Computed values

PBEsol+D3(BJ) gives Au substituting for Zn (site 2 of 5) in MgZn5Te6 (space group P3m1) (1 in 15) (remark: doubtful) a calculated widest gap in the density of states around E_F of 0.839 eV.
HSE predicts that a neutral Y-on-Sc antisite in YScAlInN4 (space group P2/m) (32-atom cell) has a calculated widest gap in the density of states around E_F of 2.545 eV and a calculated occupied-unoccupied gap of 2.545 eV.
PBEsol+DMFT predicts that a N atom occupying an O lattice site in cubic perovskite BaNbO3 (space group Pm-3m) (1/24 substitution) has a largest local d moment surviving at long times in the paramagnet of 0.181 μB and a maximum short-time (τ = 0) d-shell moment of 1.482 μB.
PET-OMat-S (machine-learned potential) predicts that IrCo (space group I41/amd) has a volume of 12.6 A^3/atom.
HSE gives Ti3Si5C8 (space group P3m1) a calculated widest gap in the density of states around E_F of 1.422 eV and a calculated occupied-unoccupied gap of 1.422 eV.
r²SCAN predicts that a neutral missing Bi atom in Mg2GaBiO6 (space group R3) (40 atoms per supercell, pure elements as reference) has an energy of formation of 9.36 eV.
r²SCAN+D3(BJ) gives a Sb atom occupying a Te lattice site in ordered SnS1.5Te0.5 (space group P3m1) (1/4 substitution) a substitution energy of 0.61 eV.
GGA-PBEsol predicts that PtBiSb (space group P213) has an average DOS within approximately ±0.4 eV of the Fermi level of 0.276 states/eV per atom.
HSE06+D3(BJ) gives ε-InSe (space group P-6m2) a calculated widest gap in the density of states around E_F of 1.169 eV and a calculated occupied-unoccupied gap of 1.169 eV. In experiments on it, the band gap is 1.31 eV (4 K, near-band-edge photoluminescence peak).
HSE gives Cu2InSeS2 (space group Cc) a calculated VBM–CBM gap of 0.00 eV.
PET-OMat-S (machine-learned potential) gives ordered Hf0.25Zr0.25Ti0.5FeIrGa (space group I-42m) a polycrystalline shear wave velocity of 2.787 km/s and a Θ_D (elastic) of 382.1 K.
HSE gives a neutral missing Tl atom in Fr2TlTaO4 (space group Imm2) (32-atom host supercell) a calculated widest gap in the density of states around E_F of 2.541 eV, a calculated occupied-unoccupied gap of 1.474 eV, a total spin magnetic moment of the cell of 1 μB and a largest local spin magnetic moment μ_spin of 0.182 μB.
HSE predicts that Zn substituting for Mg in Mg2MoPd9 (space group P4/mmm) (1 in 8) has a substitution energy of 0.62 eV.
HSE gives SrSnS2 (space group Pmn21) a calculated widest gap in the density of states around E_F of 1.153 eV and a calculated occupied-unoccupied gap of 1.153 eV.
GGA-PBEsol predicts that the Sc3GeN(100) surface (space group P4/mbm) (film 6.1 angstroms in thickness) has an average DOS within approximately ±0.2 eV of the Fermi level of 1.192 states/eV per atom.
HSE predicts that the BaVSn2F8(110) surface (space group P-1) (film 10.4 angstroms in thickness) (remark: doubtful: the run may have ended in a false, metastable or unconverged electronic or spin state) has a calculated VBM–CBM gap of 0.00 eV.
GGA-PBEsol predicts that the AlBP2(100) surface (space group Pmn21) (film 12.1 angstroms in thickness) has a surface formation energy of 0.59 J m-2.
PET-OMAD-S (machine-learned potential) gives Ti2V2AlN3 (space group P63/mmc) a Voigt–Reuss–Hill shear modulus of 129.0 GPa, a Hill-averaged Young's modulus of 320.9 GPa, a C11 of 357.9 GPa, a C12 of 118.3 GPa, a C13 of 140.0 GPa and a C33 of 364.9 GPa.
GGA-PBEsol predicts that an In atom occupying a Zn lattice site in Zn3Al2Se6 (space group R3) (dopant: In, 16.7%) has a calculated widest gap in the density of states around E_F of 1.299 eV and a calculated occupied-unoccupied gap of 0.000 eV.
DD-r²SCANH predicts that a neutral missing Sn atom in HfSnO4 (space group I-4m2) (30-atom host supercell) has a calculated occupied-unoccupied gap of 3.732 eV, a total spin magnetic moment of the cell of 4 μB and a largest local spin magnetic moment μ_spin of 0.704 μB.
r²SCAN+rVV10 gives the ScNiAlN(100) surface (space group P4/nmm) (film 6.6 angstroms in thickness) an average DOS within approximately ±0.2 eV of the Fermi level of 0.473 states/eV per atom.
r²SCAN predicts that the (100) surface of ZnVO3 (space group Pnma) (7.7 Å film) has an average nearest-neighbour interatomic distance of 1.842 Å, a film thickness t from the outermost nuclear positions of 7.260 Å and a shortest interatomic distance d_min of 1.711 Å.
r²SCAN+SOC gives an In atom occupying a Sn lattice site in CaLa2CSn (space group P2/m) (1/6 substitution) (remark: doubtful: it includes the strain energy of another functional's geometry) a substitution energy of 1.05 eV.
HSE predicts that the La2PdAs(001) surface (space group Cmcm) (film 8.7 angstroms in thickness) has a calculated VBM–CBM gap of 0.00 eV.
HSE gives the LaPdIn2(001) surface (space group Cmcm) (film 18.7 angstroms in thickness) an average DOS within approximately ±0.2 eV of the Fermi level of 0.440 states/eV per atom.
r²SCAN+rVV10 gives a Mn atom occupying a Ru lattice site in RuAgO4 (space group C2/c) (1/4 substitution) a substitution energy of -2.03 eV.
PBEsol0 predicts that neutral interstitial Hg in CdHg2S2Se (space group C2) (24-atom host supercell) has a calculated widest gap in the density of states around E_F of 1.553 eV and a calculated occupied-unoccupied gap of 1.553 eV.
SevenNet-l3i5 (machine-learned potential) predicts that Cl substituting for F in BaMgBiF (space group P4/nmm) (1 in 8) has a substitution energy of 2.10 eV.
mBEEF predicts that ScZr4Se8 (space group R-3m) has an average DOS within approximately ±0.4 eV of the Fermi level of 0.415 states/eV per atom.
GGA-PBEsol predicts that the Ti2WNi(110) surface (space group P4/mmm) (film 4.4 angstroms in thickness) has a work function Φ of 4.37 eV.
r²SCAN predicts that Hf2Ti2N (space group Cmmm) has a volume of 16.6 A^3/atom.
HSE06@PBE gives a (001) slab of KHgSe (roughly 7 angstroms thick, using the ordered phase's crystallographic axes, outermost potassium atoms replaced by cesium) a CBM depth below vacuum of 1.15 eV.